According to HSE06 hybrid DFT, SiC [R3m] has a calculated band gap of 2.87 eV. Experimentally, SiC (phase not stated) has a band gap of 3.0 eV (300 K, hexagonal polytype, c = 15.117 A).
According to evGW0, orthorhombic Sn₃ZrO₈ [Pmn2₁, No. 31] has a calculated band gap of 3.80 eV.
At the r2SCAN meta-GGA level, trigonal PtNi [P-3m1, No. 164] shows a calculated band gap of 0.00 eV. When Pt0.5Ni0.5 (alloy, disordered fcc, Fm-3m) is measured, the band gap is 0 eV (a metal, no gap).
At the HSE06 hybrid DFT level, rhombohedral Zn₄Ba₄Ge₁₉ [R3, No. 146] shows a calculated band gap of 0.54 eV.
At the r2SCAN meta-GGA level, TiTaC2 [R-3m] shows a calculated band gap of 0.00 eV.
According to HSE06 hybrid DFT, cubic Zn₄B₆O₁₃ [I-43m, No. 217] has a calculated band gap of 5.48 eV. Experimentally, it has a band gap of 5.82 eV (powder, absorption spectroscopy).
At the r2SCAN+U level, tetragonal Ge₂VO₆ [P4₂/mnm, No. 136] shows a calculated band gap of 1.73 eV.
At the DFT-LDA level, ScAu2Al [Fm-3m] shows a calculated band gap of 0.00 eV. When it is measured, the band gap is 0 eV (a metal, no gap).
At the an optimally tuned hybrid with spin-orbit coupling level, orthorhombic Bi₂SiO₅ [Cmc2₁, No. 36] shows a calculated band gap of 4.39 eV.
According to DD-RSH-CAM, orthorhombic BeSiN₂ has a calculated band gap of 7.51 eV.
According to HSE06 hybrid DFT, rosiaite-type SrSb₂O₆ has a calculated band gap of 4.83 eV. Measurements on SrSb2O6 (P-31m) find a band gap of 5.0 eV (powder, optical).
At the r2SCAN+rVV10 level, triclinic N₂O₇S₃F₆ [P1, No. 1] shows a calculated band gap of 5.46 eV.
According to G0W0 with spin-orbit coupling, tetragonal NbCl₄ [I4/mmm, No. 139] has a calculated band gap of 1.86 eV.
According to r2SCAN meta-GGA, monoclinic TcGe₂ [C2/m, No. 12] has a calculated band gap of 0.00 eV.
At the HSE06 hybrid DFT level, LiBaAgGeS4 [P-421m] shows a calculated band gap of 2.71 eV.
According to r2SCAN+U, rosiaite-type NiSb2O6 [P-31m] has a calculated band gap of 2.51 eV. As measured, NiSb2O6 (tetragonal trirutile, P42/mnm) has a band gap of 3.2 eV (powder, nanostructure, UV-vis absorption).
At the r2SCAN+rVV10 level, Zr2In2Si3Te [Cmcm] shows a calculated band gap of 0.00 eV.
According to HSE06 hybrid DFT, NiSc5Nb6O24 [P2/c] has a calculated band gap of 1.92 eV.
According to r2SCANh, triclinic Ti₇CaBa₃₁SiN₃₂ [P1, No. 1] has a calculated band gap of 1.66 eV.
According to PBE0, Ca16HfSi7O32 [Pm] has a calculated band gap of 6.48 eV.
At the HSE06 hybrid DFT level, HgWSe2 [P-6m2] shows a calculated band gap of 0.85 eV.
According to r2SCAN meta-GGA, tetragonal SnRu₄Ta₂Ge [P4/mmm, No. 123] has a calculated band gap of 0.00 eV.
At the HSE06 hybrid DFT level, rhombohedral RhLuO₃ [R-3, No. 148] shows a calculated band gap of 3.45 eV. As measured, RhLuO3 (perovskite, Pnma) has a band gap of 2.2 eV (approximate value).
At the r2SCAN+rVV10 level, CsNi3Ge4 [R-3m] (no spin) shows a calculated band gap of 0.00 eV.